Relaxed structures from a DFT study of Pt on Ge's site in GeO2 (P3121)

They can include metastable forms and reference structures, such as a clean host or a free molecule. Learned potentials proposed many of the starting structures, and made any amorphous part.

A periodic cell (Ge23O48Pt, charge -3, atomic moments summing to 0.9 μB), relaxed in r2SCAN with forces of up to 0.36 eV/Å left:
72
Lattice="-4.9875 -8.6387 0 -9.9751 0 0 0 0 -11.3487" pbc="T T T"
Ge -10.903 -1.866 -11.345
Ge -13.569 -6.424 -11.067
O -9.31 -4.704 -10.881
O -1.606 -0.292 -10.918
O -4.246 -4.774 -10.83
O -6.235 -2.763 -10.183
O -8.679 -7.261 -9.978
O -11.215 -2.905 -9.963
O -13.835 -7.426 -9.668
Ge -5.298 -4.126 -9.582
Ge -7.616 -8.579 -9.516
Ge -10.327 -4.35 -9.469
O -11.543 -5.489 -8.989
O -6.39 -5.411 -9.004
O -8.754 -1.598 -9.008
O -3.593 -1.311 -9.022
Pt -12.506 -8.599 -8.628
O -6.676 -8.123 -8.108
O -4.35 -3.795 -8.127
O -9.341 -4.166 -8.021
O -6.19 -1.028 -7.779
Ge -11.407 -6.782 -7.726
Ge -6.179 -6.501 -7.626
Ge -8.657 -2.592 -7.575
Ge -3.6 -2.308 -7.565
O -9.676 -6.962 -7.199
O -4.563 -6.739 -7.011
O -1.967 -2.701 -7.028
O -7.128 -3.1 -6.827
O -11.989 -5.978 -6.192
O -7.139 -6.011 -6.235
O -9.464 -1.891 -6.138
O -4.384 -1.729 -6.101
Ge -6.186 -1.798 -6.006
Ge -8.832 -6.282 -5.823
Ge -3.663 -6.129 -5.628
Ge -11.103 -2.119 -5.58
O -6.981 -0.309 -5.41
O -4.264 -4.539 -5.201
O -1.657 -0.482 -5.163
O -9.431 -4.791 -5.119
O -8.831 -7.391 -4.434
O -6.221 -2.678 -4.345
O -13.847 -7.223 -4.241
O -11.365 -3.165 -4.169
Ge -12.814 -8.629 -3.917
Ge -7.674 -8.561 -3.848
Ge -5.256 -4.032 -3.823
Ge -10.337 -4.529 -3.612
O -6.194 -5.436 -3.266
O -8.897 -1.284 -3.345
O -3.664 -1.246 -3.244
O -11.269 -5.849 -2.985
O -11.63 -8.444 -2.648
O -6.666 -8.064 -2.49
O -4.136 -3.854 -2.455
O -9.132 -3.97 -2.419
Ge -8.515 -2.374 -2.002
Ge -5.992 -6.543 -1.899
Ge -3.421 -2.352 -1.902
Ge -11.154 -7.135 -1.556
O -6.823 -2.547 -1.54
O -9.377 -7.007 -1.405
O -1.743 -2.557 -1.418
O -4.442 -6.998 -1.217
O -6.934 -5.875 -0.549
O -9.248 -1.693 -0.536
O -4.253 -1.74 -0.489
O -11.982 -6.052 -0.414
Ge -6.013 -1.632 -0.217
O -11.379 -8.571 -0.12
Ge -8.583 -6.219 -0.053

A periodic cell (Ge23O48Pt, charge +3, atomic moments summing to 0.9 μB), relaxed in r2SCAN with forces of up to 0.59 eV/Å left:
72
Lattice="-4.9875 -8.6387 0 -9.9751 0 0 0 0 -11.3487" pbc="T T T"
Ge -8.611 -6.268 -11.313
O -9.235 -4.685 -10.856
O -4.336 -4.515 -10.934
O -1.732 -0.393 -10.893
O -6.613 -0.333 -10.782
O -4.31 -7.1 -10.092
O -8.746 -7.303 -9.887
O -11.178 -2.929 -9.865
O -6.341 -2.905 -9.937
O -7.659 -0.658 -9.942
Ge -10.231 -4.343 -9.453
Ge -5.326 -4.261 -9.477
Ge -2.727 -0.032 -9.484
O -11.241 -5.738 -8.974
O -6.399 -5.573 -9.001
O -3.801 -1.331 -8.993
Pt -13.304 -7.982 -8.828
O -6.617 -8.286 -8.119
O -4.275 -3.981 -8.096
O -9.226 -4.234 -7.987
Ge -6.114 -6.673 -7.665
O -11.902 -8.089 -7.615
Ge -3.643 -2.412 -7.61
Ge -10.93 -6.537 -7.439
O -4.304 -6.814 -7.329
O -1.984 -2.669 -7.09
O -9.32 -7.007 -6.967
O -7.002 -2.853 -6.837
Ge -8.678 -3.282 -6.649
O -6.801 -6.032 -6.171
O -9.516 -1.828 -6.166
O -4.464 -1.699 -6.221
O -11.833 -5.769 -6.133
Ge -13.502 -6.177 -5.74
Ge -1.251 -1.922 -5.682
Ge -8.436 -6.323 -5.599
Ge -6.057 -1.994 -5.573
O -9.081 -4.606 -5.266
O -4.308 -4.698 -5.245
O -1.84 -0.341 -5.211
O -6.655 -0.397 -5.136
O -13.782 -7.366 -4.484
O -11.333 -3.03 -4.3
O -8.748 -7.25 -4.159
O -6.259 -3.021 -4.159
Ge -12.745 -8.634 -3.813
Ge -5.245 -4.402 -3.763
Ge -10.242 -4.282 -3.77
Ge -2.805 -0.057 -3.748
O -11.194 -5.688 -3.353
O -6.337 -5.721 -3.359
O -3.804 -1.441 -3.346
O -8.795 -1.34 -3.345
O -4.192 -4.068 -2.373
O -9.159 -3.962 -2.44
O -6.783 -8.366 -2.348
O -11.846 -8.217 -2.349
Ge -6.212 -6.759 -1.934
Ge -11.124 -6.683 -1.88
Ge -3.575 -2.471 -1.923
Ge -8.59 -2.369 -1.923
O -4.5 -6.929 -1.51
O -6.908 -2.598 -1.454
O -1.915 -2.728 -1.39
O -9.494 -6.989 -1.317
O -12.009 -5.981 -0.494
O -6.955 -6.03 -0.514
O -9.403 -1.724 -0.5
O -4.389 -1.687 -0.547
Ge -3.757 -6.043 -0.205
Ge -6.03 -2.021 -0.068
Ge -11.078 -1.968 -0.014

A periodic cell (Ge23O48Pt, charge +1, atomic moments summing to 0.9 μB), relaxed in r2SCAN with forces of up to 0.29 eV/Å left:
72
Lattice="-4.9875 -8.6387 0 -9.9751 0 0 0 0 -11.3487" pbc="T T T"
Ge -10.943 -1.95 -11.225
O -6.536 -0.31 -11.018
O -4.237 -4.752 -10.816
O -9.165 -4.695 -10.762
O -1.554 -0.374 -10.729
O -8.8 -7.391 -10.053
O -13.487 -7.313 -9.962
O -11.295 -3.12 -9.956
O -6.184 -2.903 -9.996
Pt -8.019 -0.496 -9.781
Ge -2.765 -0.034 -9.476
Ge -10.295 -4.479 -9.42
Ge -5.283 -4.336 -9.45
O -11.371 -5.837 -9.12
O -6.384 -5.625 -8.99
O -3.778 -1.406 -9.047
O -9.009 -1.788 -8.889
O -11.975 -8.591 -8.188
O -6.859 -8.256 -8.022
O -4.284 -3.978 -8.041
O -9.403 -4.214 -7.9
Ge -11.343 -6.95 -7.743
Ge -3.664 -2.395 -7.584
Ge -6.305 -6.66 -7.541
Ge -8.741 -2.686 -7.319
O -9.677 -7.085 -7.124
O -4.648 -6.909 -7.03
O -7.034 -2.813 -6.957
O -2.012 -2.603 -7.012
O -12.068 -6.15 -6.341
O -4.544 -1.636 -6.257
O -7.226 -5.952 -6.231
O -9.515 -1.725 -6.077
Ge -8.908 -6.223 -5.774
Ge -3.726 -6.216 -5.703
Ge -6.168 -1.947 -5.668
Ge -1.245 -1.841 -5.617
O -6.885 -0.387 -5.273
O -9.357 -4.59 -5.217
O -4.234 -4.604 -5.205
O -1.813 -0.226 -5.228
O -13.797 -7.226 -4.25
O -8.965 -7.237 -4.312
O -6.217 -2.886 -4.177
O -11.333 -2.841 -4.161
Ge -12.737 -8.554 -3.805
Ge -7.817 -8.477 -3.83
Ge -5.139 -4.209 -3.735
Ge -10.222 -4.144 -3.731
O -11.249 -5.501 -3.301
O -6.187 -5.535 -3.252
O -3.718 -1.278 -3.326
O -8.777 -1.185 -3.131
O -11.609 -8.193 -2.494
O -6.805 -8.15 -2.422
O -4.038 -3.884 -2.383
O -9.181 -3.801 -2.328
Ge -11.012 -6.625 -1.972
Ge -3.338 -2.319 -1.96
Ge -6.073 -6.645 -1.897
Ge -8.448 -2.284 -1.803
O -9.344 -6.831 -1.467
O -4.421 -7.02 -1.385
O -6.768 -2.61 -1.413
O -1.661 -2.489 -1.412
O -11.872 -5.951 -0.574
O -6.864 -5.975 -0.464
O -4.162 -1.674 -0.514
O -9.173 -1.611 -0.228
Ge -13.521 -6.242 -0.076
Ge -5.832 -1.915 -0.079
Ge -8.544 -6.232 -0.011

A periodic cell (Ge23O48Pt, charge -3, atomic moments summing to 0.9 μB), relaxed in r2SCAN with forces of up to 0.42 eV/Å left:
72
Lattice="-4.9875 -8.6387 0 -9.9751 0 0 0 0 -11.3487" pbc="T T T"
Ge -8.643 -6.187 -11.346
Ge -3.676 -6.295 -11.149
Ge -10.884 -1.769 -11.142
O -1.9 -0.266 -11.009
O -4.338 -4.643 -10.932
O -9.259 -4.626 -10.842
O -11.514 -3.183 -10.188
O -6.215 -2.626 -10.05
O -8.771 -7.178 -9.886
O -14.02 -7.2 -9.738
Ge -5.277 -4.048 -9.575
Ge -7.68 -8.499 -9.494
O -9.993 -1.372 -9.506
Ge -10.31 -4.234 -9.447
O -6.389 -5.292 -8.955
O -11.321 -5.577 -8.912
O -3.645 -1.211 -8.897
Pt -8.468 -0.409 -8.886
O -4.218 -3.815 -8.166
O -11.777 -8.335 -8.103
O -6.68 -8.041 -8.118
O -9.207 -3.872 -8.118
Ge -6.099 -6.448 -7.656
Ge -11.167 -6.785 -7.643
Ge -8.432 -2.328 -7.615
Ge -3.49 -2.337 -7.561
O -9.474 -6.995 -7.137
O -4.464 -6.71 -7.082
O -6.85 -2.938 -6.958
O -1.873 -2.754 -7.018
O -6.983 -5.978 -6.19
O -4.365 -1.688 -6.163
O -11.886 -6.115 -6.141
O -9.294 -1.999 -6.04
Ge -8.645 -6.333 -5.733
Ge -6.035 -2.031 -5.704
Ge -13.561 -6.232 -5.643
Ge -10.951 -2.215 -5.569
O -6.811 -0.486 -5.352
O -1.59 -0.599 -5.161
O -9.349 -4.881 -5.061
O -4.137 -4.652 -5.105
O -8.706 -7.484 -4.397
O -13.813 -7.406 -4.343
O -11.299 -3.261 -4.18
O -6.108 -2.911 -4.169
Ge -7.772 -0.122 -3.916
Ge -2.631 -0.095 -3.835
Ge -5.079 -4.243 -3.66
Ge -10.305 -4.625 -3.575
O -8.81 -1.447 -3.386
O -3.652 -1.396 -3.259
O -6.151 -5.567 -3.227
O -11.276 -5.944 -3.005
O -11.632 -8.508 -2.61
O -6.654 -8.209 -2.462
O -9.13 -4.069 -2.357
O -3.978 -3.955 -2.328
Ge -8.558 -2.453 -1.941
Ge -6.066 -6.677 -1.847
Ge -3.344 -2.379 -1.808
Ge -11.195 -7.176 -1.511
O -6.864 -2.624 -1.441
O -1.665 -2.401 -1.37
O -9.423 -6.999 -1.344
O -4.44 -6.973 -1.288
O -9.274 -1.642 -0.568
O -6.973 -5.955 -0.515
O -4.305 -1.742 -0.491
O -12.019 -6.028 -0.428
Ge -6.049 -1.62 -0.197
O -11.421 -8.559 -0.085

A periodic cell (Ge23O48Pt, charge -4), relaxed in r2SCAN with forces of up to 0.19 eV/Å left:
72
Lattice="-4.9875 -8.6387 0 -9.9751 0 0 0 0 -11.3487" pbc="T T T"
O -11.793 -7.291 -11.266
Ge -13.337 -6.142 -11.326
Ge -11.161 -2.167 -11.273
Ge -6.426 -1.791 -11.155
O -4.155 -4.548 -10.913
O -9.292 -4.853 -10.777
O -1.619 -0.531 -10.771
Pt -7.728 -0.106 -10.27
O -8.623 -7.395 -9.956
O -6.415 -3.179 -9.984
O -13.918 -7.073 -9.902
O -11.391 -3.297 -9.925
Ge -5.225 -4.364 -9.546
Ge -2.612 -0.067 -9.409
Ge -10.275 -4.558 -9.338
O -8.977 -1.329 -9.165
O -6.243 -5.701 -8.961
O -3.649 -1.409 -8.957
O -11.211 -5.947 -8.789
O -4.275 -3.988 -8.07
O -6.619 -8.324 -7.989
O -9.255 -3.975 -8.035
Ge -8.603 -2.318 -7.808
Ge -5.864 -6.768 -7.626
Ge -3.577 -2.467 -7.547
O -6.28 -0.137 -7.5
Ge -10.976 -7.065 -7.398
O -6.984 -2.653 -7.171
O -9.218 -6.898 -7.11
O -4.241 -7.005 -7.015
O -1.925 -2.767 -7.021
O -9.4 -1.736 -6.284
O -6.681 -6.084 -6.187
O -4.375 -1.696 -6.186
O -11.796 -6.127 -6.095
Ge -6.155 -1.545 -6.06
Ge -8.365 -6.264 -5.721
Ge -10.989 -2.097 -5.654
Ge -13.472 -6.285 -5.573
O -9.039 -4.738 -5.17
O -4.105 -4.679 -5.166
O -1.658 -0.565 -5.066
O -6.78 -0.243 -5.049
O -6.255 -2.799 -4.596
O -8.6 -7.347 -4.355
O -11.174 -3.217 -4.3
O -13.84 -7.33 -4.19
Ge -5.302 -4.107 -3.961
Ge -10.167 -4.592 -3.804
Ge -7.805 -0.028 -3.651
Ge -2.654 -0.023 -3.709
O -11.056 -6.023 -3.397
O -6.273 -5.493 -3.37
O -8.862 -1.397 -3.262
O -3.833 -1.186 -3.154
O -4.409 -3.781 -2.469
O -6.607 -8.127 -2.395
O -9.183 -4.117 -2.412
O -11.791 -8.328 -2.276
Ge -5.979 -6.524 -1.942
Ge -8.603 -2.532 -1.913
Ge -11.228 -6.726 -1.661
Ge -3.85 -2.284 -1.749
O -9.455 -6.977 -1.398
O -4.367 -6.807 -1.383
O -6.953 -2.65 -1.372
O -2.144 -2.489 -1.357
O -12.131 -5.275 -1.107
O -6.941 -5.948 -0.559
O -9.532 -2.02 -0.516
O -4.684 -1.606 -0.372
Ge -8.573 -6.34 -0.03

A periodic cell (Ge23O48Pt, charge -2), relaxed in r2SCAN with forces of up to 0.38 eV/Å left:
72
Lattice="-4.9875 -8.6387 0 -9.9751 0 0 0 0 -11.3487" pbc="T T T"
Ge -13.537 -6.311 -11.285
Ge -6.167 -1.811 -11.14
O -4.23 -4.702 -10.902
O -9.233 -4.594 -10.933
O -1.831 -0.282 -10.945
O -6.54 -0.199 -10.47
O -8.795 -7.232 -9.994
O -11.258 -2.882 -9.966
O -13.82 -7.319 -9.907
O -6.313 -3.06 -9.9
Ge -7.8 -8.605 -9.512
Ge -5.208 -4.365 -9.483
Ge -10.191 -4.202 -9.471
O -11.335 -5.448 -9.051
O -8.851 -1.499 -9.118
O -6.254 -5.687 -8.971
O -3.814 -1.323 -9.007
Pt -12.601 -8.537 -8.836
O -6.752 -8.315 -8.124
O -9.12 -4.011 -8.105
O -4.2 -3.964 -8.092
Ge -11.265 -6.781 -7.864
Ge -6.107 -6.77 -7.586
Ge -8.336 -2.451 -7.64
Ge -3.601 -2.382 -7.591
O -6.825 -1.254 -7.637
O -9.566 -6.989 -7.253
O -1.93 -2.635 -7.11
O -4.449 -7.046 -7.036
O -7.13 -3.284 -6.531
O -11.932 -6.048 -6.322
O -9.355 -1.677 -6.313
O -7.017 -6.182 -6.208
O -4.45 -1.754 -6.194
Ge -8.743 -6.322 -5.849
Ge -10.987 -1.922 -5.774
Ge -6.19 -1.94 -5.823
Ge -13.55 -6.241 -5.695
O -9.296 -4.753 -5.274
O -4.24 -4.68 -5.22
O -1.716 -0.384 -5.243
O -6.672 -0.327 -5.187
O -8.844 -7.354 -4.4
O -13.699 -7.26 -4.255
O -11.191 -2.937 -4.324
O -6.097 -2.736 -4.164
Ge -7.72 -8.599 -3.86
Ge -12.66 -8.619 -3.805
Ge -10.19 -4.296 -3.838
Ge -5.213 -4.188 -3.814
O -11.268 -5.586 -3.301
O -6.25 -5.533 -3.313
O -8.733 -1.303 -3.336
O -3.766 -1.236 -3.238
O -6.694 -8.156 -2.487
O -9.147 -3.912 -2.45
O -11.712 -8.234 -2.353
O -4.205 -3.889 -2.383
Ge -11.081 -6.654 -1.907
Ge -6.047 -6.614 -1.933
Ge -8.582 -2.327 -1.909
Ge -3.675 -2.302 -1.839
O -9.388 -6.861 -1.459
O -4.4 -6.902 -1.403
O -1.996 -2.56 -1.37
O -6.961 -2.463 -1.249
O -9.474 -1.563 -0.604
O -11.887 -5.993 -0.495
O -6.91 -5.949 -0.532
O -4.517 -1.614 -0.436
Ge -8.587 -6.163 -0.043
Ge -1.121 -1.837 -0.016

A periodic cell (Ge23O48Pt, charge -4), relaxed in r2SCAN with forces of up to 0.18 eV/Å left:
72
Lattice="-4.9875 -8.6387 0 -9.9751 0 0 0 0 -11.3487" pbc="T T T"
Ge -10.849 -1.884 -11.29
Ge -13.597 -6.339 -11.121
O -9.276 -4.677 -10.867
O -4.299 -4.688 -10.913
O -1.624 -0.325 -10.923
O -6.232 -2.707 -10.158
O -8.669 -7.262 -9.988
O -11.253 -2.974 -9.979
O -13.978 -7.304 -9.748
Ge -5.306 -4.099 -9.602
Ge -7.617 -8.587 -9.52
Ge -10.238 -4.312 -9.397
O -11.435 -5.489 -8.958
O -6.426 -5.35 -9
O -8.983 -1.567 -9.021
O -3.65 -1.264 -8.982
Pt -12.742 -8.553 -8.664
O -4.315 -3.809 -8.167
O -6.647 -8.111 -8.148
O -9.163 -4.115 -8.033
Ge -11.437 -6.875 -7.781
O -6.836 -1.384 -7.687
Ge -6.2 -6.478 -7.649
Ge -8.39 -2.516 -7.609
Ge -3.61 -2.318 -7.559
O -9.692 -7.033 -7.222
O -4.577 -6.653 -7.048
O -1.982 -2.706 -7.02
O -7.192 -3.384 -6.47
O -7.156 -6.154 -6.215
O -11.967 -6.011 -6.22
O -9.384 -1.849 -6.196
O -4.504 -1.686 -6.197
Ge -6.277 -1.938 -5.933
Ge -8.867 -6.349 -5.842
Ge -3.639 -6.116 -5.668
Ge -11.001 -2.11 -5.643
O -6.853 -0.333 -5.337
O -4.216 -4.526 -5.179
O -1.653 -0.504 -5.204
O -9.447 -4.853 -5.134
O -8.849 -7.441 -4.429
O -13.854 -7.237 -4.303
O -11.289 -3.132 -4.205
O -6.098 -2.628 -4.194
Ge -12.796 -8.612 -3.935
Ge -7.664 -8.602 -3.881
Ge -5.185 -4.043 -3.777
Ge -10.311 -4.518 -3.627
O -8.864 -1.29 -3.369
O -6.182 -5.419 -3.265
O -3.625 -1.284 -3.232
O -11.259 -5.819 -2.978
O -11.71 -8.396 -2.585
O -6.656 -8.073 -2.529
O -9.095 -3.959 -2.438
O -4.047 -3.888 -2.422
Ge -8.488 -2.359 -2.009
Ge -6 -6.554 -1.925
Ge -3.376 -2.362 -1.865
Ge -11.152 -7.09 -1.542
O -6.808 -2.522 -1.499
O -9.371 -6.96 -1.408
O -1.694 -2.54 -1.394
O -4.414 -6.937 -1.295
O -6.916 -5.905 -0.55
O -9.224 -1.666 -0.55
O -4.237 -1.731 -0.477
O -11.982 -5.997 -0.412
Ge -5.998 -1.581 -0.194
O -11.312 -8.514 -0.099
Ge -8.575 -6.197 -0.042

A periodic cell (Ge53O108Pt, atomic moments summing to 1.8 μB), relaxed in r2SCAN:
162
Lattice="7.4813 -4.3193 -11.3487 0 8.6387 -11.3487 7.4813 4.3193 11.3487" pbc="T T T"
O 8.019 2.505 -17.306
Ge 6.304 2.369 -16.965
O 5.693 3.96 -16.533
O 8.654 5.627 -15.651
O 6.085 1.317 -15.568
O 3.681 5.676 -15.597
Ge 7.172 0.001 -15.131
Ge 4.711 4.334 -15.115
Ge 9.703 4.312 -15.12
O 6.231 7.29 -14.674
O 11.164 7.286 -14.664
O 8.651 3.006 -14.597
O 8.187 0.364 -13.731
O 5.766 4.674 -13.739
O 10.744 4.674 -13.74
Ge 6.457 6.226 -13.284
Ge 11.381 6.239 -13.255
Ge 8.844 1.917 -13.225
O 8.13 5.995 -12.789
O 5.533 1.701 -12.737
O 3.114 6.143 -12.747
O 5.692 6.915 -11.853
O 8.033 2.594 -11.81
O 10.582 6.93 -11.839
Ge 8.904 6.7 -11.36
Ge 13.849 6.718 -11.354
Ge 4.006 6.827 -11.381
Ge 6.352 2.389 -11.333
O 10.727 3.911 -10.853
O 5.724 3.964 -10.858
O 8.282 8.272 -10.868
O 13.189 8.274 -10.877
O 3.599 8.514 -10.949
O 8.249 -0.497 -10.793
O 6.178 1.305 -9.952
O 8.691 5.646 -9.96
O 13.626 5.662 -9.956
O 3.721 5.766 -9.984
O 11.145 1.272 -9.933
Ge 7.207 -0.031 -9.454
Ge 9.718 4.307 -9.46
Ge 4.704 4.384 -9.477
Pt 2.379 8.631 -9.454
Ge 7.28 8.64 -9.458
Ge 12.205 8.639 -9.457
O 6.144 -1.341 -8.956
O 8.662 2.991 -8.968
O 3.663 3.051 -8.981
O 6.23 7.311 -8.984
O 11.162 7.308 -8.968
O 0.933 7.767 -8.496
O 8.215 0.363 -8.058
O 5.709 4.717 -8.063
O 10.725 4.68 -8.057
O 3.61 8.765 -7.971
O 8.281 9.008 -8.048
O 13.184 9.005 -8.034
Ge 6.366 -2.397 -7.558
Ge 8.851 1.928 -7.572
Ge 3.863 1.987 -7.581
Ge 11.353 6.249 -7.568
Ge 6.371 6.269 -7.567
Ge 1.314 6.353 -7.468
O 8.069 -2.572 -7.138
O 5.534 1.727 -7.091
O 10.524 1.687 -7.082
O 3.006 6.041 -7.082
O 8.039 6.018 -7.068
O 13.025 6.015 -7.062
O 10.593 -1.827 -6.166
O 8.039 2.627 -6.168
O 13.014 2.62 -6.176
O 3.035 2.66 -6.172
O 10.537 6.939 -6.161
O 5.542 6.955 -6.167
O 5.579 -1.702 -6.135
Ge 8.899 -1.958 -5.703
Ge 3.897 -1.917 -5.659
Ge 1.361 2.404 -5.689
Ge 6.366 2.389 -5.682
Ge 11.344 2.385 -5.681
Ge 3.866 6.711 -5.69
Ge 8.864 6.711 -5.669
O 3.257 -0.353 -5.178
O 8.305 -0.376 -5.202
O 0.702 3.956 -5.186
O 5.733 3.951 -5.181
O 10.715 3.953 -5.188
O 3.217 8.264 -5.183
O 8.246 8.282 -5.172
O 1.169 1.317 -4.314
O 6.203 1.304 -4.298
O 11.146 1.314 -4.29
O 3.685 5.653 -4.285
O 8.67 5.654 -4.267
O 6.227 9.99 -4.244
Ge 2.221 0.01 -3.793
Ge 7.267 -0.012 -3.817
Ge 12.193 -0.01 -3.797
Ge 4.719 4.321 -3.783
Ge 9.711 4.321 -3.783
Ge 7.265 8.655 -3.75
O 3.684 2.991 -3.28
O 8.669 2.989 -3.297
O 13.57 3.003 -3.342
O 6.202 7.339 -3.268
O 11.146 7.33 -3.274
O 8.654 11.654 -3.259
O 3.222 0.376 -2.387
O 8.249 0.36 -2.396
O 13.176 0.362 -2.379
O 5.735 4.69 -2.387
O 10.717 4.689 -2.379
O 8.305 9.018 -2.366
Ge 3.867 1.931 -1.876
Ge 8.864 1.931 -1.896
Ge 13.789 1.951 -1.945
Ge 6.366 6.253 -1.885
Ge 11.345 6.256 -1.883
Ge 8.901 10.598 -1.861
O 0.54 1.809 -1.601
O 5.544 1.688 -1.402
O 10.538 1.702 -1.404
O 3.037 5.98 -1.394
O 8.039 6.013 -1.398
O 5.582 10.343 -1.428
O 3.009 2.599 -0.483
O 8.04 2.622 -0.496
O 13.026 2.626 -0.501
O 5.535 6.913 -0.474
O 10.524 6.953 -0.482
O 8.072 11.209 -0.424
Ge 1.319 2.281 -0.092
Ge 6.371 2.371 0
Ge 11.354 2.392 0.003
Ge 3.864 6.654 0.015
Ge 8.851 6.712 0.006
O 5.705 3.922 0.497
O 10.723 3.96 0.49
O 8.212 8.276 0.491
O 0.938 0.871 0.94
O 6.227 1.326 1.415
O 11.163 1.332 1.402
O 8.662 5.651 1.403
Ge 4.701 4.256 1.911
Ge 9.718 4.333 1.894
Ge 7.206 8.668 1.888
O 3.714 2.878 2.42
O 8.689 2.996 2.395
O 6.176 7.334 2.387
O 8.25 9.132 3.227
O 5.723 4.675 3.291
O 10.728 4.73 3.285
Ge 4.003 1.816 3.814
Ge 8.902 1.941 3.794
Ge 6.35 6.25 3.768
O 8.031 6.043 4.246
O 5.69 1.731 4.284
O 10.579 1.71 4.274
O 8.128 2.645 5.224
Ge 6.454 2.418 5.717
O 5.764 3.97 6.173

A periodic cell (Ge53O108Pt, charge +2, atomic moments summing to 1.8 μB), relaxed in r2SCAN with forces of up to 0.15 eV/Å left:
162
Lattice="7.4813 -4.3193 -11.3487 0 8.6387 -11.3487 7.4813 4.3193 11.3487" pbc="T T T"
O 5.821 4.747 -19.475
O 7.947 2.486 -17.509
Ge 6.234 2.426 -17.029
O 5.699 4.01 -16.537
O 8.64 5.585 -15.788
O 3.684 5.716 -15.599
Ge 9.71 4.324 -15.155
Ge 7.195 0.063 -15.143
Ge 4.701 4.368 -15.11
O 8.679 2.975 -14.686
O 6.167 7.313 -14.677
O 11.182 7.266 -14.658
O 8.272 0.389 -13.808
O 5.734 4.713 -13.723
O 10.649 4.701 -13.717
Ge 6.379 6.287 -13.258
Ge 8.878 1.964 -13.249
Ge 11.356 6.238 -13.231
O 5.555 1.729 -12.802
O 3.056 6.058 -12.752
O 8.056 6.059 -12.791
O 8.026 2.685 -11.885
O 5.559 7.011 -11.859
O 10.55 6.953 -11.834
Ge 8.679 -1.83 -11.401
Ge 6.347 2.467 -11.406
Ge 8.868 6.727 -11.368
Ge 3.923 6.654 -11.35
O 8.138 -0.222 -10.927
O 10.739 3.925 -10.856
O 5.7 4.031 -10.922
O 13.205 8.242 -10.887
O 8.248 8.293 -10.864
O 3.33 8.294 -10.702
O 8.04 -2.859 -10.073
O 6.128 1.469 -9.962
O 8.656 5.647 -9.987
O 11.133 1.27 -9.931
O 3.7 5.669 -9.922
O 13.772 5.707 -9.859
O 2.241 7.944 -9.897
Ge 7.16 0.133 -9.488
Ge 4.737 4.319 -9.469
Ge 9.691 4.315 -9.491
Ge 12.222 8.654 -9.483
Ge 7.272 8.644 -9.434
O 6.057 -1.148 -8.964
O 3.673 3.006 -8.989
O 8.648 2.989 -8.997
O 6.215 7.315 -8.966
O 11.162 7.352 -8.967
Pt 1.629 9.287 -8.734
O 8.212 0.395 -8.096
O 5.742 4.673 -8.064
O 10.685 4.689 -8.079
O 8.303 8.993 -8.038
O 3.181 9.029 -7.666
Ge 6.31 -2.275 -7.646
Ge 3.898 1.941 -7.605
Ge 8.854 1.956 -7.58
Ge 6.385 6.239 -7.581
Ge 11.295 6.257 -7.589
O 8.11 -2.489 -7.269
O 5.557 1.714 -7.085
O 10.525 1.702 -7.092
O 8.048 5.997 -7.074
O 12.968 6.013 -7.087
O 2.98 5.761 -6.796
Ge 1.297 5.343 -6.647
O 8.04 2.647 -6.169
O 13.019 2.63 -6.184
O 3.032 2.656 -6.22
O 5.529 6.929 -6.196
O 10.52 6.954 -6.165
O 5.614 -1.697 -6.141
O 10.586 -1.545 -6.112
Ge 3.913 -1.879 -5.654
Ge 8.911 -1.877 -5.715
Ge 1.4 2.284 -5.722
Ge 6.369 2.412 -5.676
Ge 11.341 2.391 -5.686
Ge 8.85 6.702 -5.667
Ge 3.93 6.639 -5.562
O 8.168 -0.367 -5.252
O 0.82 4.035 -5.311
O 5.68 3.946 -5.159
O 10.723 3.957 -5.188
O 8.206 8.263 -5.178
O 3.284 -0.31 -5.144
O 3.299 8.226 -5.142
O 6.166 1.346 -4.283
O 11.168 1.303 -4.304
O 8.664 5.648 -4.264
O 13.582 5.638 -4.302
O 1.214 1.373 -4.248
O 6.247 9.987 -4.189
O 3.733 5.643 -4.12
Ge 7.202 0.011 -3.811
Ge 12.202 -0.034 -3.821
Ge 9.706 4.315 -3.787
Ge 2.244 0.01 -3.744
Ge 4.743 4.264 -3.692
Ge 7.238 8.601 -3.74
O 13.72 2.964 -3.443
O 8.673 2.977 -3.309
O 6.182 7.279 -3.261
O 11.152 7.339 -3.303
O 8.66 11.643 -3.298
O 3.652 2.974 -3.196
O 8.23 0.354 -2.418
O 13.2 0.361 -2.417
O 10.741 4.686 -2.402
O 8.287 8.976 -2.367
O 3.174 0.362 -2.29
O 5.796 4.618 -2.325
Ge 13.812 1.942 -1.988
Ge 8.854 1.921 -1.905
Ge 6.382 6.213 -1.859
Ge 11.344 6.262 -1.91
Ge 8.855 10.57 -1.899
Ge 3.796 1.932 -1.776
O 0.54 1.8 -1.529
O 10.527 1.686 -1.416
O 3.038 5.975 -1.368
O 8.065 6.011 -1.395
O 5.531 10.251 -1.363
O 5.468 1.653 -1.317
O 13.017 2.666 -0.587
O 8.027 2.61 -0.507
O 5.547 6.898 -0.463
O 10.551 6.948 -0.491
O 8.03 11.247 -0.499
O 2.934 2.561 -0.356
Ge 6.372 2.363 0.024
Ge 11.36 2.406 -0.037
Ge 3.876 6.662 0.03
Ge 8.882 6.701 0.008
Ge 6.365 10.991 0.004
O 5.713 3.927 0.494
O 10.733 3.97 0.472
O 8.234 8.264 0.5
O 11.213 1.371 1.388
O 8.685 5.65 1.414
O 6.222 1.338 1.454
Ge 4.701 4.262 1.897
Ge 9.729 4.314 1.883
Ge 7.224 8.596 1.901
O 3.738 2.885 2.447
O 8.7 2.979 2.387
O 6.14 7.289 2.365
O 5.707 4.64 3.303
O 10.721 4.692 3.302
O 8.316 8.802 3.28
Ge 8.932 1.927 3.785
Ge 6.313 6.218 3.76
Ge 4.003 1.972 3.935
O 10.623 1.75 4.263
O 7.993 5.969 4.272
O 5.663 1.662 4.364
O 8.155 2.621 5.22
Ge 6.499 2.38 5.754
O 5.789 3.938 6.164
